{"formula": "MgZnO2", "sg": "Cm", "case": "-2% uniaxial strain along [100]", "xc": "rigid-ion Morse (force field)", "volume [Å³/atom]": 12}
{"formula": "Mo2FeB2", "sg": "Pmc21", "xc": "DFT-PBE", "volume [Å³/atom]": 10, "experimental value": "Mo2FeB2 (P4/mbm): volume 10.60 Å³/atom (diffraction)"}
{"formula": "CdAs₂", "sg": "No. 33", "xc": "DFT-r2SCAN", "volume [Å³/atom]": 27}
{"formula": "AlB2-type NbB2", "sg": "P6/mmm", "xc": "DFT-r2SCAN", "bulk modulus [GPa]": 297}
{"formula": "ZrPdS4", "sg": "P2/m", "xc": "DFT-HSE06", "calculated band gap [eV]": 0.6}
{"formula": "HfCo₆Ge₆", "sg": "No. 191", "case": "(0001) plane strained biaxially by -2.4%", "xc": "DFT-PBEsol", "calculated band gap [eV]": 0.0}
{"formula": "MnCoPd₂", "sg": "No. 47", "case": "(100) plane strained biaxially by +2.4%", "xc": "DFT-PBEsol", "density of states within about 0.2 eV of the Fermi level [states/eV per atom]": 0.877, "mean Fermi velocity [10⁵ m/s]": 3.037, "spin polarisation near the Fermi level [%]": -63.67, "largest spin moment on one atom [μB]": 3.791}
{"formula": "Mo3RuPt2Si3", "sg": "P3m1", "xc": "DFT-PBEsol", "density of states within about 0.2 eV of the Fermi level [states/eV per atom]": 0.384}
{"formula": "Ga₄P₃As", "sg": "No. 38", "xc": "MACE-MPA-0+D3(BJ) (machine-learned potential)", "bulk modulus [GPa]": 83}
{"formula": "WMoO₆", "sg": "No. 74", "case": "at 2 GPa", "xc": "HSE06@PBE", "calculated band gap [eV]": 1.8}
{"formula": "Hf₂NbTiO₈", "sg": "No. 111", "case": "(001) plane strained biaxially by -0.75%", "xc": "DFT-PBEsol", "remark": "doubtful: the cell may not be fully relaxed", "lattice constant c [Å]": 4.982, "shortest distance from Ti to its first shell of neighbours [Å]": 1.861, "longest distance from Ti to its first shell of neighbours [Å]": 1.861}
{"formula": "Cs₂AuInBr₆", "sg": "No. 225", "case": "at 1.5 GPa", "xc": "DFT-PBEsol", "volume [Å³/atom]": 31}
{"formula": "P", "sg": "No. 64", "case": "at 2 GPa", "xc": "r²SCAN+rVV10", "calculated band gap [eV]": 0.0, "experimental value": "P (A17, Cmce) at ambient pressure: band gap 0.3 eV"}
{"formula": "InB3N4", "sg": "Pmm2", "xc": "PBE+D3(BJ)", "volume [Å³/atom]": 11}
{"formula": "Cd₂Zn₂Se₂TeS", "sg": "No. 157", "xc": "PBE+D3(BJ)", "remark": "doubtful: it includes the strain energy of another functional's geometry", "energy relative to the P3m1 order [meV/atom]": -14.86}
{"formula": "Cu₃Zn", "sg": "No. 166", "xc": "MS2", "remark": "doubtful: it includes the strain energy of another functional's geometry", "formation energy [eV/atom]": 0.0, "experimental value": "Cu3Zn (phase not stated): formation enthalpy -30.1 kJ/mol (298 K)"}